We ran DFT (PBE) on YFe3 [R-3m] (-0.8% biaxial strain in the (0001) plane) and found that its a-axis lattice constant is 5.049 Å, its lattice parameter c is 24.39 Å, its crystallographic density Dx is 7.119 g/cm^3, its mean nearest-neighbour (NN) spacing is 2.572 Å, its shortest bond length from Fe to its first coordination sphere is 2.445 Å and its first-shell Fe bond distance (max.) is 2.540 Å. When unstrained YFe3 (PuNi3 type, R-3m) is measured, a = 5.133, c = 24.6 Å. When PbSi3C3Sn [P3m1] (-3% uniaxial strain along [11-20]) is calculated with rev-vdW-DF2 (remark: doubtful: the cells may differ in a second way, such as a distortion that only some of them made, so their differences needn't come from the stated change), the crystallographic density Dx is 6.089 g/cm^3 and the average transverse strain is 0.424 %. When BaTaO3 [Pm-3m] (-3% biaxial strain in the (001) plane, other dimensions held) is calculated with DFT (r2SCAN), the electronic density of states near the Fermi level (within about 0.2 eV) is 0.211 states/eV per atom. We ran rev-vdW-DF2 on Au and found that its electronic density of states near the Fermi level (within about 0.2 eV) is 0.288 states/eV per atom, its mean magnitude of the group velocity on the Fermi surface is 13.30 10⁵ m/s, its GH is 20.98 GPa, its polycrystalline Young's modulus (Hill) is 60.27 GPa, its elastic tensor component C11 is 172.7 GPa and its elastic tensor component C12 is 149.7 GPa. Experiment gives it a shear modulus of 28 GPa (fcc, 293 K), a Young's modulus of 78 GPa (fcc), a C11 of 190 GPa and a C12 of 157 GPa (single crystal, 298 K, adiabatic). We ran DFT (PBEsol) on Zn2SiO4 [I-42d] and found that its V/N is 11.4 Å^3/atom. In the lab, Zn2SiO4 (R-3) shows a volume of 12.46 Å³/atom (diffraction). When Lu4Ag2LiCuS8 [Cm] (-2.25% biaxial strain in the (001) plane, other dimensions held) is calculated with DFT (PBEsol), the hole effective mass (harmonic mean over directions) is 0.493 m_0 and the mean biaxial stress (tension positive) is -4.159 GPa. We ran DFT (PBEsol) on YLuSi2O7 [C2] (+2% uniaxial strain along [001]) and found that its calculated lowest direct bandgap is 4.879 eV. We ran DFT (r2SCAN) on a two-dimensional (2D) nanosheet of Bi and found that its lowest optical phonon frequency at Γ (imaginary shown as negative) is 116.9 cm⁻¹. We ran DFT (LDA) on MgZnTe2 [P3m1] and found that its V/N is 30.1 Å^3/atom. We ran SevenNet-l3i5 (machine-learned potential) on LiBaScTeO6 [F-43m] and found that its lowest optical phonon frequency at Γ (imaginary shown as negative) is -304.1 cm⁻¹. When Fe2PtNi [Pmmm] (+1.5% biaxial strain in the (010) plane) is calculated with DFT (LDA), the magnetic moment per atom is 1.60 Bohr magnetons per atom. We ran DFT (PBEsol) on VSiC2 [P3m1] and found that its electronic density of states near the Fermi level (within about 0.4 eV) is 0.355 states/eV per atom. We ran DFT (LDA) on CdPbSe2 [P4mm] (at 2 GPa) and found that its electronic density of states near the Fermi level (within about 0.2 eV) is 0.193 states/eV per atom and its mean magnitude of the group velocity on the Fermi surface is 4.899 10⁵ m/s. When PtSe [P6_3/mmc] is calculated with DFT (LDA) (remark: doubtful: it includes the strain energy of another functional's geometry), the energy per atom referenced to the P42/m structure is 148.7 meV per atom. When WGeSi [I4mm] (+1.5% biaxial strain in the (001) plane) is calculated with DFT (PBE), the calculated Eg is 0.00 eV. We ran SCAN on TaTe4 [P4/mcc] and found that its V/N is 29.5 Å^3/atom. In experiments on TaTe4 (P4cc), the volume is 28.89 Å³/atom (diffraction). We ran PBE+U on Co6CrO8 [P-1] and found that its magnetic moment per atom is 1.33 Bohr magnetons per atom. We ran DFT (r2SCAN) on Zr2TiVSi4 [Pmm2] and found that its ΔHf is -0.52 eV per atom. We ran DFT (PBEsol) on a sheet of In2Te3 (-1% biaxial strain in its plane) and found that its electron work function is 5.25 eV. We ran DFT (PBE) on PdMnSb [I-4m2] (remark: not the ground state) and found that its crystallographic density Dx is 7.753 g/cm^3, its mean nearest-neighbour (NN) spacing is 2.701 Å, its a-axis lattice constant is 4.439 Å, its lattice parameter c is 6.155 Å and its average nearest-neighbor distance at the 8-coordinate Pd site is 2.701 Å. When CsRbPb2Cl6 [P4/mmm] is calculated with DFT (PBEsol), the hole effective mass (harmonic mean over directions) is 0.168 m_0. We ran PW91 on Hf2ZrTiO8 [P-42m] (+2.4% biaxial strain in the (001) plane, other dimensions held) and found that its calculated lowest direct bandgap is 3.251 eV. When FePd [P6_3/mmc] (-2% biaxial strain in the (0001) plane) is calculated with MEAM (force field), the E_strain is 11.71 meV per atom and the mean biaxial stress (tension positive) is -7.265 GPa. When In2Al5As7 [I-4m2] (+3% biaxial strain in the (110) plane, other dimensions held) is calculated with RPBE, the calculated Eg is 0.90 eV.